tetragonal SnCu2ZrHfSiP2 (P-4m2, tetragonal), periodic 2/2 multilayer
functional: PET-MAD-S 1.6 (machine-learned potential)
elastic constant C44: 69.81 GPa
Poisson's ratio (Hill average): 0.259
longitudinal speed of sound in a polycrystal: 5.393 km/s
transverse speed of sound in a polycrystal: 3.077 km/s
elastic Debye temperature: 402.4 K

tetragonal SrMgCoGa2 intermetallic (P4/mmm, tetragonal)
functional: DFT-r2SCAN
remark: doubtful
elastic constant C44: 18.48 GPa
highest zone-centre vibration of the computed cell: 385.5 cm⁻¹
largest spin moment on one atom: 0.910 μB
Poisson's ratio (Hill average): 0.255
longitudinal speed of sound in a polycrystal: 4.740 km/s
transverse speed of sound in a polycrystal: 2.717 km/s

tetragonal cesium copper silver iodide Cs3CuAgI (P4/mmm, tetragonal), periodic 1/1 multilayer
functional: MACE-MPA-0 (machine-learned potential)
elastic constant C44: 1.88 GPa
Poisson's ratio (Hill average): 0.296
longitudinal speed of sound in a polycrystal: 1.885 km/s
transverse speed of sound in a polycrystal: 1.015 km/s
elastic Debye temperature: 93.63 K

Fe4MnCoPt2 (P-6m2), 1 + 1 superlattice
functional: PET-OMat-S (machine-learned potential)
elastic constant C44: 37.90 GPa
Poisson's ratio (Hill average): 0.377
longitudinal speed of sound in a polycrystal: 4.958 km/s
transverse speed of sound in a polycrystal: 2.203 km/s
elastic Debye temperature: 316.7 K

MnVRh2 (P4/mmm), 1 + 1 superlattice
functional: MACE-MPA-0 (machine-learned potential)
remark: not the ground state
elastic constant C44: 88.43 GPa
Poisson's ratio (Hill average): 0.330
longitudinal speed of sound in a polycrystal: 5.150 km/s
transverse speed of sound in a polycrystal: 2.596 km/s
elastic Debye temperature: 358.1 K

tetragonal TaMoRh2 intermetallic (P4/mmm, tetragonal), periodic 1/1 multilayer
functional: SevenNet-l3i5 (machine-learned potential)
elastic constant C44: 75.28 GPa
Poisson's ratio (Hill average): 0.403
longitudinal speed of sound in a polycrystal: 5.198 km/s
transverse speed of sound in a polycrystal: 2.097 km/s
elastic Debye temperature: 284.4 K

tetragonal Ni2YSiGe (P4/nmm, tetragonal), periodic 1/1 multilayer
functional: MACE-MPA-0 (machine-learned potential)
elastic constant C44: 71.36 GPa
highest zone-centre vibration of the computed cell: 341.5 cm⁻¹
Poisson's ratio (Hill average): 0.299
longitudinal speed of sound in a polycrystal: 5.473 km/s
transverse speed of sound in a polycrystal: 2.930 km/s
elastic Debye temperature: 390.5 K

trigonal K6OSeS (P-3m1, trigonal), periodic 2/2 multilayer
functional: MACE-MPA-0 (machine-learned potential)
elastic constant C44: 13.47 GPa
Poisson's ratio (Hill average): 0.249
longitudinal speed of sound in a polycrystal: 3.989 km/s
transverse speed of sound in a polycrystal: 2.307 km/s
elastic Debye temperature: 249.5 K

trigonal titanium niobium carbide TiNbC (P-3m1, trigonal), periodic 2/2 multilayer
functional: MACE-MPA-0 (machine-learned potential)
elastic constant C44: 20.98 GPa
Poisson's ratio (Hill average): 0.357

tetragonal HfZrAg2Sn4 intermetallic (P4mm, tetragonal)
functional: PET-OMat-S (machine-learned potential)
elastic constant C44: 47.45 GPa
highest zone-centre vibration of the computed cell: 171.3 cm⁻¹
Poisson's ratio (Hill average): 0.304
longitudinal speed of sound in a polycrystal: 3.859 km/s
transverse speed of sound in a polycrystal: 2.047 km/s
elastic Debye temperature: 243.9 K

tetragonal CaCoSn intermetallic (P4/nmm, tetragonal)
functional: MACE-MPA-0 (machine-learned potential)
elastic constant C44: 19.60 GPa
highest zone-centre vibration of the computed cell: 208.8 cm⁻¹
Poisson's ratio (Hill average): 0.263
longitudinal speed of sound in a polycrystal: 3.819 km/s
transverse speed of sound in a polycrystal: 2.166 km/s
elastic Debye temperature: 254.3 K

tetragonal Zn2NaCsAsP (P4mm, tetragonal), periodic 1/1 multilayer
functional: PET-OMat-S (machine-learned potential)
elastic constant C44: 12.40 GPa
highest zone-centre vibration of the computed cell: 269.8 cm⁻¹
Poisson's ratio (Hill average): 0.223
longitudinal speed of sound in a polycrystal: 3.308 km/s
transverse speed of sound in a polycrystal: 1.975 km/s
elastic Debye temperature: 218.9 K

CdTiAl2 (P4/mmm)
functional: MACE-MPA-0 (machine-learned potential)
elastic constant C44: 74.79 GPa
highest zone-centre vibration of the computed cell: 287.6 cm⁻¹
Poisson's ratio (Hill average): 0.245
longitudinal speed of sound in a polycrystal: 5.937 km/s
transverse speed of sound in a polycrystal: 3.451 km/s
elastic Debye temperature: 445.2 K

trigonal CuAuNiSn2 intermetallic (P3m1, trigonal)
functional: PET-OMat-S (machine-learned potential)
elastic constant C44: 23.56 GPa
highest zone-centre vibration of the computed cell: 194.1 cm⁻¹
Poisson's ratio (Hill average): 0.413
longitudinal speed of sound in a polycrystal: 3.432 km/s
transverse speed of sound in a polycrystal: 1.320 km/s
elastic Debye temperature: 169.8 K

tetragonal Fe3Pt4Ni intermetallic (I4/mmm, tetragonal)
functional: DFT-PBEsol
elastic constant C44: 129.7 GPa
Poisson's ratio (Hill average): 0.302
longitudinal speed of sound in a polycrystal: 4.911 km/s
transverse speed of sound in a polycrystal: 2.615 km/s
elastic Debye temperature: 367.1 K

tetragonal RhCu4 intermetallic (I4/m, tetragonal)
functional: MACE-MPA-0 (machine-learned potential)
elastic constant C44: 81.93 GPa
Poisson's ratio (Hill average): 0.347
longitudinal speed of sound in a polycrystal: 4.833 km/s
transverse speed of sound in a polycrystal: 2.337 km/s
elastic Debye temperature: 336.8 K

trigonal CuYMgAsP (P3m1, trigonal), periodic 2/2 multilayer
functional: DFT-r2SCAN
elastic constant C44: 46.68 GPa
Poisson's ratio (Hill average): 0.244
longitudinal speed of sound in a polycrystal: 5.560 km/s
transverse speed of sound in a polycrystal: 3.235 km/s
elastic Debye temperature: 395.8 K

wurtzite GaP (P6_3mc, hexagonal)
functional: DFT-r2SCAN
elastic constant C44: 47.58 GPa
Poisson's ratio (Hill average): 0.231
Vickers hardness (empirical estimate): 8.778 GPa
longitudinal speed of sound in a polycrystal: 6.340 km/s
transverse speed of sound in a polycrystal: 3.750 km/s
elastic Debye temperature: 453.9 K
lab value: GaP (F-43m): Poisson's ratio 0.305 (298 K), Knoop hardness 8.24 GPa, longitudinal speed of sound 6.32 km/s (298 K), transverse speed of sound 3.75 km/s, Debye temperature 446 K (300 K)

rhombohedral zirconium gallium carbide Zr2GaC (R3m, rhombohedral)
functional: SevenNet-0 (machine-learned potential)
elastic constant C44: 32.77 GPa
Poisson's ratio (Hill average): 0.356
longitudinal speed of sound in a polycrystal: 5.149 km/s
transverse speed of sound in a polycrystal: 2.434 km/s
elastic Debye temperature: 314.7 K

hexagonal NbNi3 intermetallic (P6_3/mmc, hexagonal)
functional: SevenNet-l3i5 (machine-learned potential)
elastic constant C44: 38.40 GPa
highest zone-centre vibration of the computed cell: 249.1 cm⁻¹
Poisson's ratio (Hill average): 0.408
longitudinal speed of sound in a polycrystal: 5.351 km/s
transverse speed of sound in a polycrystal: 2.113 km/s
elastic Debye temperature: 308.3 K

tetragonal BSi2As (I-42d, tetragonal)
functional: PET-MAD-S 1.6 (machine-learned potential)
elastic constant C44: 96.38 GPa
Poisson's ratio (Hill average): 0.211
Vickers hardness (empirical estimate): 11.53 GPa
longitudinal speed of sound in a polycrystal: 7.579 km/s
transverse speed of sound in a polycrystal: 4.588 km/s
elastic Debye temperature: 596.2 K

trigonal Ni4CuAu intermetallic (P-3m1, trigonal), periodic 1/1 multilayer
functional: SevenNet-l3i5 (machine-learned potential)
elastic constant C44: 45.52 GPa
Poisson's ratio (Hill average): 0.347
longitudinal speed of sound in a polycrystal: 4.225 km/s
transverse speed of sound in a polycrystal: 2.046 km/s
elastic Debye temperature: 295.2 K

CsRbCd2Sb2 (P4mm)
functional: PET-OMAD-S (machine-learned potential)
elastic constant C44: 10.20 GPa
highest zone-centre vibration of the computed cell: 136.1 cm⁻¹
Poisson's ratio (Hill average): 0.245
longitudinal speed of sound in a polycrystal: 2.506 km/s
transverse speed of sound in a polycrystal: 1.456 km/s
elastic Debye temperature: 148.1 K

tetragonal strontium platinum carbide SrPt3C (P4mm, tetragonal)
functional: PET-OMAD-S (machine-learned potential)
elastic constant C44: 46.93 GPa
highest zone-centre vibration of the computed cell: 595.4 cm⁻¹
Poisson's ratio (Hill average): 0.338
longitudinal speed of sound in a polycrystal: 4.146 km/s
transverse speed of sound in a polycrystal: 2.051 km/s
elastic Debye temperature: 273.0 K

trigonal Al2InNAs2 (P3m1, trigonal)
functional: PET-MAD-S 1.6 (machine-learned potential)
elastic constant C44: 34.15 GPa
Poisson's ratio (Hill average): 0.282
Vickers hardness (empirical estimate): 6.313 GPa
longitudinal speed of sound in a polycrystal: 5.486 km/s
transverse speed of sound in a polycrystal: 3.023 km/s
elastic Debye temperature: 368.8 K

hexagonal HfZr6In intermetallic (P-6m2, hexagonal)
functional: PET-OMat-S (machine-learned potential)
elastic constant C44: 30.53 GPa
Poisson's ratio (Hill average): 0.342
longitudinal speed of sound in a polycrystal: 4.229 km/s
transverse speed of sound in a polycrystal: 2.075 km/s
elastic Debye temperature: 244.0 K

rhombohedral Ru2Pt3 intermetallic (R-3m, rhombohedral)
functional: SevenNet-0 (machine-learned potential)
elastic constant C44: 53.66 GPa
highest zone-centre vibration of the computed cell: 217.9 cm⁻¹
Poisson's ratio (Hill average): 0.380
longitudinal speed of sound in a polycrystal: 4.407 km/s
transverse speed of sound in a polycrystal: 1.942 km/s
elastic Debye temperature: 264.1 K

tetragonal In2Pd2Co2TiHf (P4/nmm, tetragonal), periodic 2/2 multilayer
functional: PET-OMat-S (machine-learned potential)
elastic constant C44: 73.48 GPa
Poisson's ratio (Hill average): 0.367
longitudinal speed of sound in a polycrystal: 4.387 km/s
transverse speed of sound in a polycrystal: 2.010 km/s
elastic Debye temperature: 267.7 K

HfRuSi (P-6m2)
functional: MACE-MPA-0 (machine-learned potential)
elastic constant C44: 59.50 GPa
highest zone-centre vibration of the computed cell: 284.7 cm⁻¹
Poisson's ratio (Hill average): 0.384
longitudinal speed of sound in a polycrystal: 4.517 km/s
transverse speed of sound in a polycrystal: 1.958 km/s
elastic Debye temperature: 261.1 K

trigonal magnesium zinc mercury arsenide Mg4ZnHgAs4 (P3m1, trigonal), periodic 1/1 multilayer
functional: DFT-PBEsol
elastic constant C44: 23.30 GPa
median energy of the optical transitions: 2.808 eV
Poisson's ratio (Hill average): 0.309
longitudinal speed of sound in a polycrystal: 4.230 km/s
transverse speed of sound in a polycrystal: 2.223 km/s
elastic Debye temperature: 269.9 K

trigonal sodium silver cadmium selenide NaAgCdSe2 (P3m1, trigonal)
functional: PET-OMAD-S (machine-learned potential)
elastic constant C44: 9.28 GPa
Poisson's ratio (Hill average): 0.333
longitudinal speed of sound in a polycrystal: 3.023 km/s
transverse speed of sound in a polycrystal: 1.511 km/s
elastic Debye temperature: 176.3 K

hexagonal molybdenum aluminum nitride Mo2AlN (P-6m2, hexagonal)
functional: PET-MAD-S 1.6 (machine-learned potential)
elastic constant C44: 137.5 GPa
highest zone-centre vibration of the computed cell: 568.7 cm⁻¹
Poisson's ratio (Hill average): 0.217
longitudinal speed of sound in a polycrystal: 7.046 km/s
transverse speed of sound in a polycrystal: 4.236 km/s
elastic Debye temperature: 599.6 K